{"compound": "ordered PdTeI₀.₅Br₁.₅", "space_group": "Pm", "method": "r²SCAN+rVV10", "a-axis length [angstrom]": 6.825, "b-axis lattice constant [angstrom]": 3.912, "lattice parameter c [angstrom]": 8.854, "crystallographic density D_x [g/cc]": 6.302, "average distance from each atom to its closest neighbor [angstrom]": 2.700, "interaxial angle β in the conventional cell [°]": 111.5}
{"compound": "Ba₂Ag₂CoO₂Se₂", "space_group": "I4/mmm", "expt.": "ordered moment 3.97 μB (for Co, 5 K, powder neutron diffraction)", "method": "HSE06", "largest local spin magnetic moment μ_spin [Bohr magnetons]": 2.717}
{"compound": "MnGa2Se4", "space_group": "I-4", "system": "-1.2% biaxial strain in the (001) plane", "expt.": "unstrained MnGa2Se4 (I-4): volume 24.76 Å³/atom (diffraction)", "method": "B3LYP", "volume [Å³ per atom]": 27}
{"compound": "Hf₂InN", "space_group": "R-3m", "method": "r²SCAN", "crystallographic density D_x [g/cc]": 12.03, "average distance from each atom to its closest neighbor [angstrom]": 2.456, "a-axis length [angstrom]": 3.226, "lattice parameter c [angstrom]": 22.32, "average distance from the Hf site to its 3 nearest neighbors [angstrom]": 2.245}
{"compound": "CaTaN₂", "space_group": "R-3m", "method": "PBEsol", "directionally averaged resistivity–mean free path product [10⁻¹⁶ Ω m²]": 11.26, "basal-plane resistivity scaling figure of merit (ρ_0λ) [10⁻¹⁶ Ω m²]": 9.323, "product of resistivity and electron mean free path along the c direction [10⁻¹⁶ Ω m²]": 19.29, "ν_VRH": 0.206, "longitudinal wave speed c_L in a polycrystal [km s⁻¹]": 6.947, "polycrystalline transverse sound velocity [km s⁻¹]": 4.226}
{"compound": "Hf₆CuAg₅", "space_group": "Cmm2", "method": "r²SCAN", "lowest optical-branch frequency at the BZ center (negative for an imaginary mode) [1/cm]": 53.34}
{"compound": "Cs₃TaS₂Po₂", "space_group": "Fmm2", "method": "mBEEF", "calculated smallest direct gap [eV]": 1.972}
{"compound": "Ga₆AlAsSb₆", "space_group": "Imm2", "system": "+0.5% uniaxial strain along [100]", "method": "PBEsol", "E(ε) − E(0) [meV per atom]": 0.182, "uniaxial normal stress (compression negative) [GPa]": 0.420}
{"compound": "Ga₂AlN₂P", "space_group": "P3m1", "system": "+2% biaxial strain in the (11-20) plane, other dimensions held", "method": "LDA", "electronic DOS in a window of about ±0.2 eV centered on the Fermi energy [states/eV per atom]": 0.080}
{"compound": "Al4N2PSb", "space_group": "Pm", "system": "+0.5% uniaxial strain along [001]", "method": "LDA", "calculated bandgap [eV]": 0.0}
{"compound": "Pb₂MgS₂Se", "space_group": "P-3m1", "method": "GLLB-SC", "CBM effective mass [m_e]": 0.30}
{"compound": "Sc2Se3", "space_group": "R-3m", "method": "PET-OMat-S+D3(BJ) (machine-learned potential)", "formation energy from the elements [eV/atom]": -1.7}